Computed values

According to r2SCAN+rVV10, triclinic Cl3S3TiZr2 in P-1, #2 has a maximum local magnetic moment of 0.91 μB, a net magnetization of 0.00 T, a modulus of the electron spin polarization P(EF) of 0.00 % and a lowest energy among non-FM spin configurations, referenced to FM of -68 meV per magnetic atom.

At the r2SCAN meta-GGA level, hexagonal CoFe3Hf2 in P63/mmc, #194 shows a maximum local magnetic moment of 2.55 μB, a net magnetization of 0.98 T, a modulus of the electron spin polarization P(EF) of 14 % and a lowest energy among non-FM spin configurations, referenced to FM of 120 meV per magnetic atom.

At the r2SCAN meta-GGA level, orthorhombic B2FeNi in Pmc21, #26 shows a maximum local magnetic moment of 1.82 μB, a net magnetization of 0.00 T, a modulus of the electron spin polarization P(EF) of 0.00 % and a lowest energy among non-FM spin configurations, referenced to FM of -23 meV per magnetic atom.

At the r2SCAN+U level, K3Fe2O4 in Fdd2 shows a maximum local magnetic moment of 3.69 μB, a net magnetization of 0.08 T and a lowest energy among non-FM spin configurations, referenced to FM of -138 meV per magnetic atom.

According to r2SCAN+U, orthorhombic CsFeO4 in Pnma, #62 has a maximum local magnetic moment of 0.78 μB, a net magnetization of 0.10 T and a lowest energy among non-FM spin configurations, referenced to FM of 2 meV per magnetic atom.

According to r2SCAN meta-GGA, orthorhombic Co5GeMn6 in Cmmm, #65 has a maximum local magnetic moment of 3.23 μB, a net magnetization of 2.13 T, a modulus of the electron spin polarization P(EF) of 12 % and a lowest energy among non-FM spin configurations, referenced to FM of 75 meV per magnetic atom.

According to r2SCAN meta-GGA, trigonal HLi2O2V in P-3m1, #164 has a maximum local magnetic moment of 1.40 μB, a net magnetization of 0.00 T and a lowest energy among non-FM spin configurations, referenced to FM of -79 meV per magnetic atom.

At the r2SCAN meta-GGA level, cubic IrSnTi in F-43m, #216 shows a maximum local magnetic moment of 0.60 μB, a net magnetization of 0.19 T, a modulus of the electron spin polarization P(EF) of 71 % and a lowest energy among non-FM spin configurations, referenced to FM of 30 meV per magnetic atom.

According to r2SCAN meta-GGA, cubic Be2Mn in Fd-3m, #227 has a maximum local magnetic moment of 3.10 μB, a net magnetization of 0.00 T, a modulus of the electron spin polarization P(EF) of 0.00 % and a lowest energy among non-FM spin configurations, referenced to FM of -210 meV per magnetic atom.

At the r2SCAN+U level, orthorhombic CrLu2O7Ta in Imma, #74 shows a maximum local magnetic moment of 2.46 μB, a net magnetization of 0.00 T and a lowest energy among non-FM spin configurations, referenced to FM of -1 meV per magnetic atom.

According to r2SCAN+U, trigonal F6Mg2Mn in P-31m, #162 (remark: the magnetic order is undecided) has a maximum local magnetic moment of 4.32 μB, a net magnetization of 0.00 T and a lowest energy among non-FM spin configurations, referenced to FM of 0.0 meV per magnetic atom.

At the r2SCAN meta-GGA level, Nb6InBi in Pm-3 (remark: the magnetic order is undecided) shows a maximum local magnetic moment of 0.06 μB, a net magnetization of 0.05 T, a modulus of the electron spin polarization P(EF) of 9 % and a lowest energy among non-FM spin configurations, referenced to FM of 0.4 meV per magnetic atom.

According to r2SCAN meta-GGA, hexagonal K3N3Re in P63/m, #176 (remark: the magnetic order is undecided) has a maximum local magnetic moment of 0.27 μB, a net magnetization of 0.00 T and a lowest energy among non-FM spin configurations, referenced to FM of -1 meV per magnetic atom.

At the r2SCAN+U level, monoclinic Fe2MnO5 in C2/c, #15 shows a maximum local magnetic moment of 3.85 μB, a net magnetization of 0.00 T and a lowest energy among non-FM spin configurations, referenced to FM of -122 meV per magnetic atom.

At the r2SCAN+U level, monoclinic AlCaF7Mn in P2/m, #10 shows a maximum local magnetic moment of 4.19 μB, a net magnetization of 0.00 T and a lowest energy among non-FM spin configurations, referenced to FM of -2 meV per magnetic atom.

When FeKO2 (Pbca) is measured, the ordered moment is 3.91 μB (for Fe, neutron powder diffraction). At the r2SCAN+U level, orthorhombic FeKO2 in Pbca, #61 shows a maximum local magnetic moment of 3.68 μB, a net magnetization of 0.00 T and a lowest energy among non-FM spin configurations, referenced to FM of -312 meV per magnetic atom.

At the r2SCAN+U level, monoclinic BiCu2O4 in P2/m, #10 shows a maximum local magnetic moment of 0.65 μB, a net magnetization of 0.00 T and a lowest energy among non-FM spin configurations, referenced to FM of -48 meV per magnetic atom.

At the r2SCAN+U level, hexagonal O3TiZr2 in P-62m, #189 shows a maximum local magnetic moment of 0.81 μB, a net magnetization of 0.00 T and a lowest energy among non-FM spin configurations, referenced to FM of -85.8 meV per magnetic atom.

According to r2SCAN+U, monoclinic HfLa2MnO6 in P21/c, #14 has a maximum local magnetic moment of 4.25 μB, a net magnetization of 0.00 T and a lowest energy among non-FM spin configurations, referenced to FM of -2 meV per magnetic atom.

At the r2SCAN meta-GGA level, cubic NiTi2 in Fd-3m, #227 (remark: the magnetic order is undecided) shows a maximum local magnetic moment of 0.11 μB, a net magnetization of 0.07 T, a modulus of the electron spin polarization P(EF) of 15 % and a lowest energy among non-FM spin configurations, referenced to FM of 1 meV per magnetic atom.

At the r2SCAN meta-GGA level, orthorhombic AlB2Cr2 in Cmmm, #65 shows a maximum local magnetic moment of 0.75 μB, a net magnetization of 0.00 T, a modulus of the electron spin polarization P(EF) of 0.00 % and a lowest energy among non-FM spin configurations, referenced to FM of -5 meV per magnetic atom.

According to r2SCAN+U, rhombohedral CdMnO2 in R-3m, #166 has a maximum local magnetic moment of 4.28 μB, a net magnetization of 0.00 T and a lowest energy among non-FM spin configurations, referenced to FM of -18 meV per magnetic atom.

According to r2SCAN+U, monoclinic CrLiO6Te2 in P21, #4 has a maximum local magnetic moment of 2.42 μB, a net magnetization of 0.00 T and a lowest energy among non-FM spin configurations, referenced to FM of -2 meV per magnetic atom.

In the lab, Ni3TeO6 (R3) shows an ordered moment of 2.03 μB (for Ni, neutron powder diffraction). At the r2SCAN meta-GGA level, Ni3TeO6 in Ia-3 shows a maximum local magnetic moment of 1.63 μB, a net magnetization of 0.00 T and a lowest energy among non-FM spin configurations, referenced to FM of -8 meV per magnetic atom.